Calculated properties

MnFeInGa (Pmmm) by GGA-PBEsol → ρ<sub>calc</sub> 8.584 g/cc, avg. NN distance r<sub>NN</sub> 2.703 Å, mean separation ⟨d⟩ between gallium and its 12 closest neighbors 2.724 Å, mean separation ⟨d⟩ between indium and its 12 closest neighbors 2.724 Å
CaSc<sub>2</sub>Se<sub>4</sub> (I422, tetragonal), fixed CaAl<sub>2</sub>Se<sub>4</sub> cell by DD-r2SCANH → theoretical VBM–CBM gap 2.25 eV
Cd5Se4Te (R3m) by vdW-DF-cx (remark: doubtful: the gap is so narrow that the bands may be crossed or inverted) → theoretical minimum direct band gap 0.050 eV [experiment: CdSe0.8Te0.2 (alloy, P63mc): band gap 1.56 eV (film, optical absorption)]
Ga<sub>4</sub>Al<sub>2</sub>N<sub>4</sub>SbP (Cm, monoclinic), -1.5% (100) biaxial strain by r²SCAN → a 6.022 Å, cell parameter along the b axis 10.22 Å, unit cell dimension c 5.898 Å, ρ<sub>calc</sub> 5.241 g/cc, avg. NN distance r<sub>NN</sub> 2.003 Å, minimum first-shell coordination distance d<sub>min</sub> of N 1.884 Å
CaSn2Se3 (Immm) by DFT-LDA → bulk modulus 58 GPa
TiPd<sub>2</sub>Zn (I4/mmm, tetragonal) by r2SCAN-L → atomic volume 14.8 A^3/atom
TaVGa (Imma), +1% biaxial strain in the (100) plane by GGA-PBEsol → atomic volume 15.0 A^3/atom
Ru2CoAl4 (R-3m), -1% uniaxial strain along [11-20] by PET-OMat-S (machine-learned potential) → lowest optical-branch frequency at the BZ center (negative for an imaginary mode) 97.78 1/cm
BaScGaTe<sub>4</sub> (P-42m, tetragonal), fixed BaAlGaTe<sub>4</sub> cell by GGA-PBEsol → theoretical minimum direct band gap 1.454 eV
SrH<sub>4</sub>O<sub>2</sub>BrCl (Cm, monoclinic) by HSE (remark: doubtful: it relaxed to a cell whose proportions differ from the given one's by over 8%) → theoretical VBM–CBM gap 6.14 eV
SrYAl4 (F-43m), +0.5% biaxial strain in the (110) plane by HSE → near-Fermi-level density of states (DOS, window half-width ≈ 0.2 eV) 0.465 states/eV per atom, energy relative to the unstrained structure 0.487 meV/atom, average in-plane stress (tensile positive) 0.738 GPa
Rh<sub>3</sub>Sn (Pm-3m, cubic) by HSE → lowest optical-branch frequency at the BZ center (negative for an imaginary mode) 136.3 1/cm